Calculated properties

r2SCAN gives TaSe2 in C2/m a D(E) averaged from about 0.4 eV below to about 0.4 eV above E_F of 0.371 states/eV per atom. PBE predicts that Nb5Ta3N8 in P3m1 has a D(E) averaged from about 0.4 eV below to about 0.4 eV above E_F of 0.105 states/eV per atom. PBEsol gives Nb2CN in R-3m (-2.25% biaxial strain parallel to (0001), zero out-of-plane strain) a D(E) averaged from about 0.4 eV below to about 0.4 eV above E_F of 0.396 states/eV per atom and a mean biaxial stress (tension positive) of -18.54 GPa. r2SCAN+rVV10 predicts that ZnSnO2 in P4mm (0.5 GPa) has a D(E) averaged from about 0.4 eV below to about 0.4 eV above E_F of 0.139 states/eV per atom. PBEsol predicts that Au4Co4YLaAs4 in Pm (uniaxial ε_[100] = +2%, ε_⊥ = 0) has a D(E) averaged from about 0.4 eV below to about 0.4 eV above E_F of 0.768 states/eV per atom, a near-E_F spin polarization of -20.23 %, a largest single-site spin moment (m_max) of 0.620 Bohr magnetons, a strain energy E_s of 3.649 meV/atom and a uniaxial tensile stress (negative in compression) of 3.383 GPa. PBEsol gives Al12Ta in Im-3 a D(E) averaged from about 0.4 eV below to about 0.4 eV above E_F of 0.466 states/eV per atom. r2SCAN+D3(BJ) predicts that Mo2SeTe3 in Pm (under biaxial strain of -1% in the (001) plane) has a D(E) averaged from about 0.4 eV below to about 0.4 eV above E_F of 0.278 states/eV per atom, a strain energy E_s of 2.236 meV/atom and a mean biaxial stress (tension positive) of -1.546 GPa. PBEsol predicts that TaZrC2 in Pmm2 (-2.25% biaxial strain parallel to (001), zero out-of-plane strain) has a D(E) averaged from about 0.4 eV below to about 0.4 eV above E_F of 0.267 states/eV per atom and a mean biaxial stress (tension positive) of -17.76 GPa. optB88-vdW predicts that Ti2ZrHfGe4Si4 in C222 (uniaxial strain ε = -0.75% along [010]) has a D(E) averaged from about 0.4 eV below to about 0.4 eV above E_F of 0.360 states/eV per atom. PW91 predicts that WNb6C2N5 in P3m1 has a D(E) averaged from about 0.4 eV below to about 0.4 eV above E_F of 0.290 states/eV per atom. PBE gives TaW5N6 in Pm (+1.6% biaxial strain in the (001) plane) a D(E) averaged from about 0.4 eV below to about 0.4 eV above E_F of 0.489 states/eV per atom, a strain energy E_s of 8.759 meV/atom and a mean biaxial stress (tension positive) of 8.379 GPa. PBE predicts that Al3Ta2C4 in P63/mmc has a D(E) averaged from about 0.4 eV below to about 0.4 eV above E_F of 0.137 states/eV per atom. LDA gives NiO in Fm-3m (remark: not the ground state) a D(E) averaged from about 0.4 eV below to about 0.4 eV above E_F of 1.270 states/eV per atom, a near-E_F spin polarization of -26.42 % and a largest single-site spin moment (m_max) of 0.443 Bohr magnetons. Experiment gives it an ordered moment of 1.77 μB (rocksalt (cubic), antiferromagnetic, for Ni). PBEsol predicts that VLi2Se2 in P-4m2 (AFM stacking of FM (001) layers) has a D(E) averaged from about 0.4 eV below to about 0.4 eV above E_F of 0.452 states/eV per atom, a largest single-site spin moment (m_max) of 2.478 Bohr magnetons and an energy difference E − E_FM (reference initialized as FM) of 4.89 meV per V atom. PBE gives NiSb3 in Im-3 (-1% biaxial strain in the (110) plane) a D(E) averaged from about 0.4 eV below to about 0.4 eV above E_F of 0.521 states/eV per atom, a strain energy E_s of 1.951 meV/atom and a mean biaxial stress (tension positive) of -1.262 GPa. PBE+D3(BJ) predicts that V2S3Se in P-6m2 has a D(E) averaged from about 0.4 eV below to about 0.4 eV above E_F of 0.504 states/eV per atom, a near-E_F spin polarization of -13.63 % and a largest single-site spin moment (m_max) of 0.752 Bohr magnetons. LDA predicts that NbZrHf2O8 in P-4m2 (remark: doubtful: the average over energy may be far from the value at the Fermi level itself, and can even change the other way) has a D(E) averaged from about 0.4 eV below to about 0.4 eV above E_F of 0.259 states/eV per atom. r2SCAN gives rhombohedral B13C2 (8 GPa) a D(E) averaged from about 0.4 eV below to about 0.4 eV above E_F of 0.210 states/eV per atom. PBE gives TiNb3O8 in C2/m a D(E) averaged from about 0.4 eV below to about 0.4 eV above E_F of 0.543 states/eV per atom and a near-E_F spin polarization of 9.11 %. LDA predicts that ReMoS4 in P-3m1 (2 GPa) has a D(E) averaged from about 0.4 eV below to about 0.4 eV above E_F of 0.423 states/eV per atom. r2SCAN predicts that Al6NP3Sb2 in P3m1 (at 3 GPa) has a D(E) averaged from about 0.4 eV below to about 0.4 eV above E_F of 0.086 states/eV per atom. LDA predicts that Si in C2/m (at 10 GPa) has a D(E) averaged from about 0.4 eV below to about 0.4 eV above E_F of 0.359 states/eV per atom. PBE gives Se2MoO9 in Cmmm (at 3 GPa) (remark: doubtful) a D(E) averaged from about 0.4 eV below to about 0.4 eV above E_F of 0.261 states/eV per atom. r2SCAN gives Al2Ga4N5P in P3m1 a D(E) averaged from about 0.4 eV below to about 0.4 eV above E_F of 0.037 states/eV per atom. r2SCAN predicts that spinel V3O4 (remark: not the ground state) has a D(E) averaged from about 0.4 eV below to about 0.4 eV above E_F of 0.497 states/eV per atom, a near-E_F spin polarization of 88.65 % and a largest single-site spin moment (m_max) of 2.153 Bohr magnetons. PBE gives FePt3Ni2 in Pmmm (remark: doubtful: the average over energy may be far from the value at the Fermi level itself, and can even change the other way) a D(E) averaged from about 0.4 eV below to about 0.4 eV above E_F of 1.221 states/eV per atom and a near-E_F spin polarization of -41.52 %. PBE predicts that NbTaTi2Si8 in Cm (uniaxial strain ε = +1% along [001]) has a D(E) averaged from about 0.4 eV below to about 0.4 eV above E_F of 0.409 states/eV per atom. PBEsol predicts that NbTi5N6 in C2/m (+3% biaxial strain parallel to (001), zero out-of-plane strain) has a D(E) averaged from about 0.4 eV below to about 0.4 eV above E_F of 0.451 states/eV per atom, a strain energy E_s of 36.62 meV/atom and a mean biaxial stress (tension positive) of 19.01 GPa. r2SCAN gives Pb3C2Ge in P3m1 a D(E) averaged from about 0.4 eV below to about 0.4 eV above E_F of 0.188 states/eV per atom. LDA predicts that Mo4Se3Te5 in Pm (uniaxial strain ε = +1% along [010]) (remark: doubtful: the average over energy may be far from the value at the Fermi level itself, and can even change the other way) has a D(E) averaged from about 0.4 eV below to about 0.4 eV above E_F of 0.378 states/eV per atom. LDA predicts that PbHgAu2 in P-6m2 (0.5 GPa) has a D(E) averaged from about 0.4 eV below to about 0.4 eV above E_F of 0.357 states/eV per atom. r2SCAN predicts that Ni8PtRu3 in C2/m (same cell size and shape as Fe3PtNi8) has a D(E) averaged from about 0.4 eV below to about 0.4 eV above E_F of 1.551 states/eV per atom.